Compound & Space group & System & Functional & Result & experimental value \\
\hline
CoPd2PtS6 & R-3 & on the lattice of CoPd2PtSe6 & PBEsol & density of states N(E) averaged over approximately E$_{F}$ ± 0.2 eV 0.617 states/eV per atom & - \\
ZnHg$_{2}$MgTe$_{4}$ & I$\bar{4}$ & in the CdHg$_{2}$ZnTe$_{4}$ lattice & HSE06 & computed minimum direct band gap 1.206 eV & - \\
CrZr$_{4}$N$_{5}$ & R$\bar{3}$m & uniaxially strained by +3.6% along [0001] & WC & density of states N(E) averaged over approximately E$_{F}$ ± 0.2 eV 0.294 states/eV per atom; spin polarization P close to the Fermi level -16.86 %; largest local magnetic moment (spin contribution) 2.191 Bohr magnetons & - \\
FeNiSrF$_{7}$ & C2 & - & r2SCAN & total magnetic moment per atom 0.00 μB per atom & - \\
Al$_{6}$N$_{2}$P$_{3}$Sb & Pm & - & LDA & computed band gap E$_{g}$ 0.00 eV & - \\
C$_{2}$H$_{8}$IN & C2/m & - & PET-OMAD-S+D3(BJ) (machine-learned potential) & min. optical phonon freq. at Γ (imag. as negative) 44.79 cm⁻¹ & - \\
Ni$_{2}$Pd$_{2}$TiHf$_{2}$Sb$_{4}$ & Pm & pressure: 8 GPa & HSE06 & computed band gap E$_{g}$ 0.00 eV & - \\
YHfPt6 & Cmmm & Cmmm order & PBEsol & density of states N(E) averaged over approximately E$_{F}$ ± 0.4 eV 0.461 states/eV per atom; energy per atom referenced to the P4/mmm atomic arrangement 5.615 meV/atom & - \\
GaAg$_{2}$Au$_{2}$ & P4/mbm & - & PBEsol & reflectance R at λ = 589 nm 75.18 %; optical constant n at 589 nm 1.133; absorption index k at 589 nm 3.703; absorption index k at 193 nm 1.415 & - \\
CuLaSb$_{2}$O$_{7}$Cl & P4/mmm & pressure: 3 GPa & PBEsol & total magnetic moment per atom 0.09 μB per atom & - \\
NbSe$_{2}$ & Pa$\bar{3}$ & - & HSE06+D3(BJ) & isotropic aggregate V$_{S}$ 2.340 km/s; θ$_{D}$ from the mean sound velocity 286.5 K & NbSe2 (layered hexagonal, P63/mmc): Debye temperature = 224 K (single crystal, calorimetric, specific heat) \\
PbTe$_{3}$ & P4/nmm & - & MACE-MPA-0 (machine-learned potential) & second-order elastic constant C$_{44}$ 5.23 GPa; Hill-averaged Poisson ratio 0.360; longitudinal wave velocity of the polycrystalline aggregate 2.728 km/s; isotropic aggregate V$_{S}$ 1.275 km/s; θ$_{D}$ from the mean sound velocity 132.0 K & - \\